First-principles data

* Zn2Mo3O8 [P63mc]: r2SCAN meta-GGA V/N 11.0 A^3/atom; vs measured: volume 11.06 Å³/atom (293 K, diffraction)
* GaCl3 [C2/m]: revPBE (remark: it relaxed far from the starting structure) V/N 54.8 A^3/atom; vs measured: volume 29.31 Å³/atom (diffraction)